{"compound": "Sr2CuTaO6", "space_group": "I4/m", "method": "DFT (r2SCAN)", "V/N [Å^3/atom]": 12}
{"compound": "PbPtF6", "space_group": "R-3, #148", "method": "DD-r2SCANH with spin-orbit coupling", "theoretical electronic band gap [eV]": 5.4}
{"compound": "TiVCrB2", "space_group": "P42/mnm", "method": "DFT (r2SCAN)", "density [g/cm3]": 5.75, "energy relative to competing phases [meV/atom]": 39, "crystal binding energy relative to isolated atoms [eV atom⁻¹]": 5.73, "Fermi-level density of states [per eV per atom]": 0.31}
{"compound": "FeRhO2(OH)2", "space_group": "P21/c, #14", "method": "DFT (r2SCAN)", "density [g/cm3]": 5.73, "energy relative to competing phases [meV/atom]": 0, "crystal binding energy relative to isolated atoms [eV atom⁻¹]": 4.48}
{"compound": "HfCl3", "space_group": "P-62m, #189", "method": "r2SCAN+rVV10", "ΔE_f [eV atom⁻¹]": -2.0, "observed": "HfCl3 (phase not stated): formation enthalpy = -778 kJ/mol"}
{"compound": "NaMgP", "space_group": "P-43m, #215", "method": "HSEsol", "theoretical E_g^dir [eV]": 2.47, "density [g/cm3]": 2.05, "energy relative to competing phases [meV/atom]": 30}
{"compound": "RbFe2F7", "space_group": "Pmc21, #26", "method": "r2SCAN+U", "min(E_non-FM) − E_FM [meV per magnetic atom]": -109.2}
{"compound": "CsCo2F7", "space_group": "Pbam", "method": "DFT (r2SCAN)", "density [g/cm3]": 4.23, "energy relative to competing phases [meV/atom]": 19, "crystal binding energy relative to isolated atoms [eV atom⁻¹]": 3.99}
{"compound": "ZrCl", "space_group": "R-3m, #166", "method": "DFT (PBE)", "density [g/cm3]": 4.10, "energy relative to competing phases [meV/atom]": -43, "crystal binding energy relative to isolated atoms [eV atom⁻¹]": 5.14, "Fermi-level density of states [per eV per atom]": 0.26}
{"compound": "CaLaNiN2", "space_group": "Cmcm, #63", "system": "no spin", "method": "DFT (r2SCAN)", "density [g/cm3]": 5.14, "crystal binding energy relative to isolated atoms [eV atom⁻¹]": 4.99, "Fermi-level density of states [per eV per atom]": 0.30}
{"compound": "TlInSe2", "space_group": "I-4m2, #119", "system": "no spin", "method": "r2SCAN+rVV10", "V/N [Å^3/atom]": 29, "observed": "TlInSe2 (I4/mcm): volume = 27.77 Å³/atom (diffraction)"}
{"compound": "CrO2", "space_group": "Pbcn", "method": "DFT (r2SCAN)", "magnetic moment [μB per atom]": 0.7, "observed": "CrO2 (P42/mnm): saturation moment per atom = 0.67 μB (approximate)"}
{"compound": "Ce3Co3As4", "space_group": "I-43d, #220", "method": "DFT (PBE)", "ΔE_f [eV atom⁻¹]": -0.8}
{"compound": "CdSnS2", "space_group": "R-3m, #166", "method": "HSE06 with spin-orbit coupling", "theoretical electronic band gap [eV]": 0.8}
{"compound": "double perovskite Lu2NiMnO6", "system": "transition: Curie", "method": "r2SCAN+U fit to orders, mean field", "MFA Curie temperature from a fit to different magnetic orderings [K]": 126}
{"compound": "NaLaYb2O4", "space_group": "I4/mmm, #139", "method": "hybrid DFT (HSE06)", "theoretical E_g^dir [eV]": 1.24}